Computed values

Y₂Zn₁₇ (#166) / r2SCAN / unit-cell parameter a: 8.867 Å / c: 12.95 Å [lab value: a = 8.971, c = 13.139 Å (single crystal, single-crystal diffraction)]
Li₁₂Cl₉IBr₂ (#12) / LAK (remark: doubtful: it includes the strain energy of another functional's geometry) / excess enthalpy over a mechanical mixture of R-3m Li₄Cl₃Br and R-3m Li₄Cl₃I: 1.124 meV/atom
SbI₃Cl₈ (#2), Se(Cl) defect (site 2 of 4), site fraction 1/24 / r2SCAN+D3(BJ)-ATM / calculated width of the largest electronic gap close to EF: 0.720 eV / calculated HOMO-LUMO energy gap ΔEHL: 0.720 eV
TaWS₂Se₂ (#156), Sb(Se) defect (next to 3 Ta), 25% Sb substitution / PW91 / density of electronic states g(E) within roughly 0.4 eV on either side of the Fermi level: 0.305 states/eV per atom
TaNbO₅ (#25), Hf(Ta) defect (5-fold site), site fraction 1/4 / PBEsol (remark: doubtful) / cell spin magnetic moment: 0.013 μ_B / maximum atom-resolved spin moment: 0.001 μ_B
3R-MoS₂ (#160), freestanding sheet, 3L / r2SCAN+D3(BJ) (remark: doubtful) / E_vac − E_VBM: 5.56 eV [lab value: MoS2 (2H monolayer, P63/mmc): ionisation energy = 6.02 eV (monolayer, UPS)]
Ge₂Bi₂S₅ (#8) / r2SCAN / electron band mass: 0.33 mₑ
cubic perovskite BaZrO₃ / r2SCAN+rVV10 / calculated width of the largest electronic gap close to EF: 3.732 eV / calculated HOMO-LUMO energy gap ΔEHL: 3.732 eV [lab value: band gap = 4.93 eV (powder, diffuse reflectance)]
(11-20)-oriented FeCoPt surface (#156), 6.6 Å thick film / PBEsol / surface energy σ: 2.34 J/m²
zinc-blende SiGe (F-43m) / PW91 / average volume per atom: 22.5 Å^3/atom
(11-20)-oriented SrLa surface (#187), 3.9 Å thick film / PBEsol / E_vac − EF: 2.65 eV
(111)-oriented CuAl₃ surface (#221), 9.0 Å thick film / r2SCAN+rVV10 / density of electronic states g(E) within roughly 0.2 eV on either side of the Fermi level: 0.353 states/eV per atom